Calculated properties

formula  space group  case  functional  remark  result  experiment
orthorhombic LiCr3O8  No. 58  -  r²SCAN+rVV10  not the ground state  largest local spin magnetic moment μ_spin 2.299 Bohr magnetons  -
cubic Ca6N2BiSb  No. 225  -  optB88-vdW  -  ΔE_f -1.2 eV/atom  -
monoclinic NiAl5  No. 10  -  LDA  doubtful: it includes the strain energy of another functional's geometry  ΔE_f -0.2 eV/atom  -
cubic Au (gold)  No. 229  (110)-oriented surface, slab thickness = 7.0 Å  AM05  -  electron work function 5.3 eV  Au (fcc, Fm-3m): work function 5.37 eV ((110) face)
tetragonal Sr2CuO4(001) surface  No. 139  slab thickness = 18.1 Å  LDA  doubtful  surface energy σ 0.7 J/m2  -
tetragonal SnGeO4(110) surface  No. 109  slab thickness = 4.7 Å  HSE06@PBE  -  CBM depth below vacuum 6.0 eV  -
PtS (platinum monosulfide)  -  thin (101)-oriented layer, thickness of about 9 Å, with substitution of the outermost S by Se  SCAN  -  computed lowest direct bandgap 0.515 eV  -
beta-germanium(IV) nitride(0001) surface  -  slab thickness = 7.7 Å  r2SCAN  -  CBM depth below vacuum 5.0 eV  -
tetragonal Rb2ClI(110) surface  No. 123  slab thickness = 5.8 Å  PBEsol  -  E_vac − E_VBM 5.4 eV  -
tetragonal Rb4PdPtCl8  No. 139  -  PET-MAD-S 1.6 (machine-learned potential)  -  G_VRH 6.30 GPa; Young's modulus E in the Hill approximation 16.22 GPa; largest normal-mode wavenumber at the simulation cell's Brillouin-zone center 305.2 cm⁻¹; ΔE_mix vs. P4/mmm Rb2PtCl4 and P4/mmm Rb2PdCl4 -1.031 meV per atom; Poisson's ratio (Hill) 0.288  -
Mg3ZnO4  P4/mmm  -  rigid-ion Morse (force field)  -  average volume per atom 9 Å³/atom  -
monoclinic Pt2Ni2GeSi3  No. 6  substitutional Pd on the Pt site (PdPt) (site 1 of 2), 25% Pd doping  r²SCAN+rVV10  -  electronic density of states near the Fermi level (within about 0.4 eV) 0.242 states/eV per atom  -